{"compound": "P2Te3", "space_group": "Pnma, no. 62", "method": "PBE+D3(BJ)", "lattice parameter along the a axis [Å]": 10.29, "b [Å]": 3.838, "c-axis lattice parameter [Å]": 12.94, "ρ_calc [g cm⁻³]": 5.783, "mean NN distance [Å]": 2.564, "minimum first-shell distance around Te [Å]": 2.544}
{"compound": "ordered AlP0.75As0.25", "space_group": "I-42m, no. 121", "system": "-0.5% (001) biaxial strain", "method": "PBEsol", "lattice parameter along the a axis [Å]": 5.495, "c-axis lattice parameter [Å]": 11.10, "ρ_calc [g cm⁻³]": 2.733, "mean NN distance [Å]": 2.376, "minimum first-shell distance around P [Å]": 2.364, "d_max from P to its first coordination shell [Å]": 2.374}
{"compound": "MgCd2ZnS4", "space_group": "P3m1, no. 156", "system": "uniaxially strained by +2% along [1-100]", "method": "r2SCAN", "lattice parameter along the a axis [Å]": 4.080, "c-axis lattice parameter [Å]": 13.15, "ρ_calc [g cm⁻³]": 3.933, "mean NN distance [Å]": 2.442, "minimum first-shell distance around Zn [Å]": 2.332, "d_max from Zn to its first coordination shell [Å]": 2.456}
{"compound": "CuAlSiSe4", "space_group": "I-4, no. 82", "system": "-1.5% (001) biaxial strain", "method": "PBE", "lattice parameter along the a axis [Å]": 5.437, "c-axis lattice parameter [Å]": 10.85, "ρ_calc [g cm⁻³]": 4.497, "mean NN distance [Å]": 2.351, "minimum first-shell distance around Se [Å]": 2.318, "d_max from Se to its first coordination shell [Å]": 2.440, "expt.": "unstrained CuAlSiSe4 (tetragonal): density 4.23 g/cm³"}
{"compound": "SiO2", "space_group": "Ibam, no. 72", "system": "P = 8 GPa", "method": "PBE+D3(BJ)", "lattice parameter along the a axis [Å]": 4.660, "b [Å]": 5.767, "c-axis lattice parameter [Å]": 4.687, "ρ_calc [g cm⁻³]": 3.168, "mean NN distance [Å]": 1.663, "closest interatomic contact involving silicon [Å]": 1.663, "expt.": "SiO2 (phase not stated) at ambient pressure: density 2.65 g/cm³ (crystalline)"}
{"compound": "Ni2PAsS2", "space_group": "P21", "system": "-2% biaxial strain in the (001) plane", "method": "PBE", "lattice parameter along the a axis [Å]": 5.516, "b [Å]": 5.519, "c-axis lattice parameter [Å]": 5.715, "ρ_calc [g cm⁻³]": 5.485, "mean NN distance [Å]": 2.238, "minimum first-shell distance around As [Å]": 2.302}
{"compound": "Li2HOI", "space_group": "Pnma, no. 62", "method": "PBE", "lattice parameter along the a axis [Å]": 10.59, "b [Å]": 5.624, "c-axis lattice parameter [Å]": 6.600, "ρ_calc [g cm⁻³]": 2.667, "mean NN distance [Å]": 1.712, "expt.": "a = 10.339, b = 5.567, c = 6.643 Å (diffraction, on the paper's own axes)"}
{"compound": "CsKAgInCl6", "space_group": "I-4m2, no. 119", "method": "PBEsol", "lattice parameter along the a axis [Å]": 7.302, "c-axis lattice parameter [Å]": 10.32, "ρ_calc [g cm⁻³]": 3.666, "mean NN distance [Å]": 2.760}
{"compound": "ordered W0.5Mo0.5S2", "space_group": "P-6m2, no. 187", "system": "P = 1 GPa", "method": "PBE+D3(BJ)", "lattice parameter along the a axis [Å]": 3.142, "c-axis lattice parameter [Å]": 11.95, "ρ_calc [g cm⁻³]": 6.631, "mean NN distance [Å]": 2.400, "minimum first-shell distance around Mo [Å]": 2.396, "d_max from Mo to its first coordination shell [Å]": 2.396}
{"compound": "PbZnSSe", "space_group": "P3m1, no. 156", "system": "uniaxially strained by -1.5% along [0001]", "method": "rev-vdW-DF2", "lattice parameter along the a axis [Å]": 3.931, "c-axis lattice parameter [Å]": 7.211, "ρ_calc [g cm⁻³]": 6.602, "mean NN distance [Å]": 2.623, "minimum first-shell distance around Se [Å]": 2.854, "d_max from Se to its first coordination shell [Å]": 3.093}
{"compound": "Y3Ni4Ge6", "space_group": "P21/m", "method": "PBE", "lattice parameter along the a axis [Å]": 8.498, "b [Å]": 4.201, "c-axis lattice parameter [Å]": 12.62, "β (conventional cell) [degrees]": 99.70}
{"compound": "MgSc7", "space_group": "P-6m2, no. 187", "method": "LDA", "lattice parameter along the a axis [Å]": 6.409, "c-axis lattice parameter [Å]": 5.021, "ρ_calc [g cm⁻³]": 3.151, "mean NN distance [Å]": 3.113, "minimum first-shell distance around Mg [Å]": 3.130, "d_max from Mg to its first coordination shell [Å]": 3.205}
{"compound": "ScF3", "space_group": "P-3m1", "system": "at 12 GPa", "method": "PBEsol", "lattice parameter along the a axis [Å]": 3.564, "c-axis lattice parameter [Å]": 3.946, "ρ_calc [g cm⁻³]": 3.900, "mean NN distance [Å]": 2.049, "average of the 8 shortest interatomic distances from the Sc site [Å]": 2.087, "expt.": "ScF3 (rhombohedral) at ambient pressure: density 2.5 g/cm³"}
{"compound": "MoRu", "space_group": "P-6m2", "method": "PBEsol", "lattice parameter along the a axis [Å]": 2.739, "c-axis lattice parameter [Å]": 4.402, "ρ_calc [g cm⁻³]": 11.44, "mean NN distance [Å]": 2.710}
{"compound": "HgZnSSe", "space_group": "P3m1, no. 156", "system": "+1.6% (0001) biaxial strain", "method": "PBEsol", "lattice parameter along the a axis [Å]": 4.109, "c-axis lattice parameter [Å]": 13.33, "ρ_calc [g cm⁻³]": 6.423, "mean NN distance [Å]": 2.460, "minimum first-shell distance around Hg [Å]": 2.524, "d_max from Hg to its first coordination shell [Å]": 2.636}
{"compound": "Ga2AlPAs2", "space_group": "Cm, no. 8", "system": "-2% (001) biaxial strain", "method": "PBEsol", "lattice parameter along the a axis [Å]": 12.85, "b [Å]": 3.876, "c-axis lattice parameter [Å]": 5.666, "ρ_calc [g cm⁻³]": 4.505, "mean NN distance [Å]": 2.373, "minimum first-shell distance around Ga [Å]": 2.349}